PBEsol run on CdI2-type HfSe2, atomically thin sheet, 2-layer finished: conduction band minimum below the vacuum level = 5.2 eV
PBEsol run on WS2, atomically thin sheet finished: work function = 5.6 eV
PBE+D3(BJ) run on ZrSnS2Se2 (Pm, No. 6) finished: a-axis lattice constant = 5.921 Å, lattice constant b = 3.695 Å, cell length c = 6.555 Å, ρ = 5.003 g/cm^3, average nearest-neighbor distance = 2.582 Å, ∠(a, c) of the conventional cell = 91.41 degrees
PET-MAD-S 1.6 (machine-learned potential) run on PtPdAuIn (Pmm2, No. 25) finished: polycrystalline shear modulus in the Voigt-Reuss-Hill approximation = 45.56 GPa, E_VRH = 123.2 GPa, VRH Poisson's ratio = 0.352, polycrystalline longitudinal elastic wave velocity vl = 3.642 km s⁻¹, polycrystalline transverse sound velocity = 1.740 km s⁻¹, θD from elastic constants = 226.9 K
PBE run on Cd3F2Cl4 (I4/mmm, No. 139) finished: formation energy from the elements = -1.4 eV/atom
PBEsol run on TiCd (P4/nmm), (100) surface, 7.2 Å film finished: density of states within about 0.2 eV of the Fermi energy = 1.329 states/eV per atom
PBE+D3(BJ) run on Sb4SSe2Te3 (Cm, No. 8), atomically thin sheet, 1-layer slab finished: formation energy from the elements = -0.1 eV/atom
PET-OMat-S+D3(BJ) (machine-learned potential) run on CdTeMoO6 (P-42_1m, No. 113), atomically thin sheet, 1-layer slab finished: cleavage energy = 0.5 J/m²
LDA run on BiTeI (P3m1), sheet, 3 layers (remark: doubtful) finished: ionization potential = 5.9 eV
PET-OMat-S (machine-learned potential) run on ordered W0.5Mo0.5Te2 (P-6m2, No. 187), vanadium incorporated on the W sublattice, 1/4 substitution (remark: doubtful: it includes the strain energy of another functional's geometry) finished: substitutional energy = -0.7 eV
PBEsol run on MnP-type PdSi (100), 11.1 Å thick layer finished: surface energy per unit area = 1.8 J/m²
PBEsol run on ZrO2, (100) surface slab, around 8 Å in thickness finished: a-axis lattice constant = 3.570 Å, lattice constant b = 3.570 Å, average nearest-neighbor distance = 2.019 Å, thickness between the outermost atoms = 7.188 Å
r²SCAN+D4 run on In2Ga2AlP5 (Cm), (010) surface, 7.9 Å film (remark: doubtful: it includes the strain energy of another functional's geometry) finished: surface energy per unit area = 0.9 J/m²
r2SCAN run on CuIr3 (Pm-3m, No. 221) finished: density of states within about 0.4 eV of the Fermi energy = 1.281 states/eV per atom
PBE+D3(BJ) run on SbI3Cl8 (P-1, No. 2) finished: a-axis lattice constant = 7.086 Å, lattice constant b = 7.114 Å, cell length c = 7.686 Å, ρ = 3.429 g/cm^3, average nearest-neighbor distance = 2.444 Å, ⟨dNN⟩ for Cl = 2.410 Å; vs experiment: a = 7.09 Å (single crystal, single-crystal X-ray diffraction, on the paper's own axes)
PBEsol run on ZrGeSi (110) (F222, No. 22), 8.9 Å thick layer finished: density of states within about 0.4 eV of the Fermi energy = 0.580 states/eV per atom